First-principles data

Cs4Hg3Zn3Ge2Se12 (C2) | r2SCAN | r2SCAN-BTE phonon thermal conductivity at 300 K, maximised over all directions 0.31 W m-1 K-1
hexafluoroethane (R-3, #148) | HSE06 | theoretical energy gap 11.17 eV
LaMgCo (Cmcm, #63) | r2SCAN, from the optical spectrum | plasma frequency of the Drude term 2.63 eV
Cr2IrB6 (Cmcm, #63) | time-dependent r2SCAN | main peak position of the TDDFT energy-loss function 26.5 eV
NaAg5Si3O9 (P21/c, #14) | r2SCAN | magnetization M 0.00 μB/atom
MgCoCr4O8 (F-43m, #216), temperature: 300 | Boltzmann equation in the hybrid HSE06 | mean ratio of phonon linewidth to phonon frequency at 300 K from the Boltzmann equation with HSE06 force constants 0.40 % | relative coherence contribution to the lattice thermal conductivity at 300 K (BTE, HSE06) 1.00 %
Fe3Ni (R-3m, #166) | r2SCAN | largest atom-resolved magnetic moment 2.86 μB | μ_0M_s 2.30 T | magnitude of the spin polarisation P at the Fermi energy 49 % | E(lowest non-FM order) − E(FM) 161 meV per magnetic atom
Sc2AsS (R-3m) | r2SCAN | magnetization M 0.00 μB/atom
ErMgHg2 (Fm-3m, #225) | r2SCAN | ΔEf -0.52 eV per atom
Pr4InTe3 (Pm-3m, #221) | r2SCAN+rVV10 | spectral bandwidth of optical hyperbolicity 0.00 eV | C* (CIE L*C*h) 5 | L* 64 | CIELAB red–green component -2 | CIELAB yellow-blue coordinate b* 4 | lowest plasma energy Ep over electric-field directions 3.06 eV
HfGe2N4 (P-3m1, #164) | r2SCAN+rVV10 | ΔEf -0.74 eV per atom
CuMg2AlTe4 (I-4) | r2SCAN+rVV10 | incompressibility 47 GPa
cubic HfO2 (Fm-3m) | r2SCAN | V/N 10.7 Å³ per atom [expt.: volume 11.15 Å³/atom (diffraction)]
Ni2Cu8Al (I4/mmm, #139) | r2SCAN | D_calc 8.63 g/cm^3 | signed distance to the hull of all other phases (positive above) 31 meV per atom | atomisation energy per atom 4.11 eV per atom | total density of states (TDOS) at EF 0.29 per eV per atom
Ba2CuO3 (Cmcm, #63) | r2SCAN+U | ΔEf -2.17 eV per atom
LaBi2 (C2/m, #12) | r2SCAN | coherence length ξ of the defect-free superconductor calculated with the r2SCAN functional 2271 nm | r2SCAN London penetration depth λL in the clean limit 51 nm | electron–phonon coupling constant times mean square phonon energy 36 meV² | logarithmic moment ω_log of the Eliashberg spectral function at the r2SCAN level 7.6 meV
CuIrTe2 (P-3m1) | PBEsol | ΔEf -0.09 eV per atom
ReRuOs (Ama2) | time-dependent LDA | main peak position of the TDDFT energy-loss function 30.2 eV
MgPdAs (F-43m), (311) surface | PBEsol | E_surf 1.01 J/m²
Si3B11 (Cm, #8) | r2SCAN | shear modulus 125 GPa | Young modulus 302 GPa
NaCu3TiSe4 (Cm) | Boltzmann equation in r2SCAN | off-diagonal share of the lattice thermal conductivity at 300 K from r2SCAN Boltzmann transport 11.27 % | max/min LTC anisotropy at 300 K (DFT-r2SCAN + BTE) 3.38 | smallest eigenvalue of the κL tensor at 300 K (r2SCAN-BTE) 0.53 W m-1 K-1 | mean relative phonon linewidth at 300 K (BTE, r2SCAN) 3.51 % | κl,avg (300 K, phonon BTE, r2SCAN) 1.23 W m-1 K-1
AgAuBr2 (C2/m) | HSEsol | static εr 6.9
Sc6O5N (C2/m, #12), spin-orbit: if heavy | r2SCAN with the coupling to phonons | Sommerfeld coefficient γ (r2SCAN, SOC-corrected where applicable) 14.04 mJ/(mol K²)
HfTi5N4 (C2/m) | r2SCAN | D_calc 6.68 g/cm^3 | signed distance to the hull of all other phases (positive above) 78 meV per atom | atomisation energy per atom 6.49 eV per atom | total density of states (TDOS) at EF 0.51 per eV per atom